First-principles data

We ran vdW-DF-cx on chlorine replacing sulfur (Cl_S) in In₆Se₅S in #156 (substituted fraction x = 1/4) (remark: doubtful: the moment doesn't fit the electron count, so bands are partly filled on this k-mesh) and found that its cell spin magnetic moment is 0.501 μ_B and its maximum spin magnetic moment on a single atom is 0.085 μ_B.

When the (100) Cd₃S₂Te surface in #44 (4.3 Å thick film) is calculated with EV93, the ionization potential (IP) is 5.43 eV.

When Sc₄PtIn₃ in #123 is calculated with PBEsol, the near-Fermi-level density of states (DOS, window half-width ≈ 0.4 eV) is 0.837 states/eV per atom.

We ran HSE06 on the (100) ZrAsS surface in #71 (5.4 Å thick film) (remark: doubtful: it includes the strain energy of another functional's geometry) and found that its surface formation energy is 1.14 J/m².

When lead replacing indium (Pb_In) in AuCu₄In in #216 (substituted fraction x = 1/4) is calculated with PET-OMAD-S (machine-learned potential), the ΔE_sub is 0.73 eV.

When Rh₈AlGa₇ in #146 is calculated with r2SCAN, the volume per atom is 14.0 Å^3/atom.

When a neutral sulfur self-interstitial (Sᵢ) in SrAg₂SnS₃Se in #1 (32-site supercell) is calculated with HLE16, the computed width of the largest electronic gap close to EF is 1.358 eV and the computed E_gap (HOMO-LUMO) is 1.358 eV.

We ran r2SCAN on neutral antisite aluminum on the lithium sublattice (Al_Li) in Li₂InAlSe₄ in #121 (40-site supercell) and found that its mean radial shift ⟨Δr⟩ of the defect's first neighbours (negative if inward) is -0.120 Å and its max. displacement of host atoms is 0.175 Å.

We ran HSE06 on Sr₂CdBiSb in #36 and found that its mean interatomic distance between bismuth and its 2 nearest neighbouring atoms is 2.943 Å.

When a neutral H interstitial in Ag6TeO8 in R-3 (30-atom cell) is calculated with HSE06, the near-Fermi-level density of states (DOS, window half-width ≈ 0.4 eV) is 0.241 states/eV per atom.

We ran HSE06 on Ba₇CaPb₁₆ in #6 and found that its alloy formation enthalpy from the Pnma parent compounds BaPb₂ and CaPb₂ is 0.858 meV per atom.

When the (100) surface of LaFeIrSi2 in I-4m2 (12.2 Å film) is calculated with r2SCAN (remark: doubtful), the electron work function is 3.83 eV.

When a two-dimensional crystal of MnNb₂S₆ in #12 (2L) is calculated with rVV10 (remark: not the ground state), the cleavage energy Ecl is 0.45 J/m².

We ran HSE06 on CsCl₂ in #2 and found that its computed width of the largest electronic gap close to EF is 3.537 eV and its computed E_gap (HOMO-LUMO) is 3.537 eV.

When MgLa2Pd2 in P4/mbm is calculated with PBEsol, the near-Fermi-level density of states (DOS, window half-width ≈ 0.4 eV) is 0.688 states/eV per atom.

We ran PBEsol on the (110) FeCoSb₄ surface in #10 (5.6 Å thick film) and found that its surface formation energy is 0.62 J/m².

When Ba₂SrCl₆ in #71 is calculated with MS-PBEl (remark: doubtful: it includes the strain energy of another functional's geometry), the ΔHf is -2.60 eV atom⁻¹.

When neutral antisite indium on the gallium sublattice (In_Ga) (site 1 of 2) in InGaSb₂ in #160 (32-site supercell) is calculated with LDA, the near-Fermi-level density of states (DOS, window half-width ≈ 0.4 eV) is 0.074 states/eV per atom.

We ran MS-B86bl on a (110)-oriented film of HfZrCSi (~12 Å thick, indexed on the ordered crystal's axes) and found that its near-Fermi-level density of states (DOS, window half-width ≈ 0.2 eV) is 0.217 states/eV per atom.

When tellurium replacing bromine (Te_Br) in zinc-blende LiBr (substituted fraction x = 1/27) is calculated with B1WC, the computed width of the largest electronic gap close to EF is 3.204 eV, the computed E_gap (HOMO-LUMO) is 1.178 eV, the cell spin magnetic moment is 1 μ_B and the maximum spin magnetic moment on a single atom is 0.537 μ_B. In experiments on undoped LiBr (Fm-3m), the band gap is 7.6 eV.

We ran LDA on WRhPt in #107 (remark: doubtful: it includes the strain energy of another functional's geometry) and found that its ΔHf is -0.26 eV atom⁻¹.

When a neutral chlorine vacancy (V_Cl) in Al₂Te₂ClBr in #8 (36-site supercell) is calculated with r²SCAN+D3(BJ), the computed width of the largest electronic gap close to EF is 1.409 eV and the computed E_gap (HOMO-LUMO) is 1.409 eV.

When a (001)-oriented film of CsLiPbSe₂ (approximately 10 Å thick, indexed in the ordered unit cell, with Rb on the outermost Cs sites) is calculated with LDA, the ionization potential (IP) is 4.11 eV.

When cadmium replacing magnesium (Cd_Mg) (site 2 of 3) in Ba₂Mg₄GaSn₃ in #21 (substituted fraction x = 1/12) is calculated with r2SCAN, the length of lattice vector a is 6.809 Å, the b is 6.869 Å, the unit cell dimension c is 12.18 Å, the mean dopant–neighbour distance over the 4 closest atoms is 2.958 Å and the volume change per atom is -0.140 %.

When the (100) CdHg₂SeTe₂ surface in #36 (13.5 Å thick film) is calculated with HSE06, the computed lowest direct bandgap is 1.410 eV.

When the (001) surface of Ag2TlAsS4 in I222 (12.1 Å film) is calculated with HSE06, the ionization potential (IP) is 6.07 eV.

When Ti₃Ga in #59 is calculated with PET-OMat-S (machine-learned potential), the volume per atom is 16.4 Å^3/atom. As measured, Ti3Ga (P63/mmc) has a volume of 16.54 Å³/atom (diffraction).

When a neutral titanium vacancy (V_Ti) (site 1 of 3) in Ti₅Al₂N₃ in #166 (40 atoms per supercell, pure elements as reference) is calculated with r²SCAN+rVV10, the defect formation energy is 3.78 eV.

When Zr₃Ti₃Ge₂P in #189 is calculated with r²SCAN+SOC, the near-Fermi-level density of states (DOS, window half-width ≈ 0.4 eV) is 0.429 states/eV per atom.

When As substituting for O (site 1 of 6) in Zn2BiVO6 in P-1 (1 in 24) is calculated with HSE06, the ΔE_sub is 5.93 eV.

When the (010) surface of Ba2ThCu2Se5 in C2/m (4.2 Å film) is calculated with HSE06, the EA is 2.45 eV.

We ran r²SCAN+rVV10 on Sn5Ge3O8 in Pmm2 and found that its computed energy gap is 0.35 eV.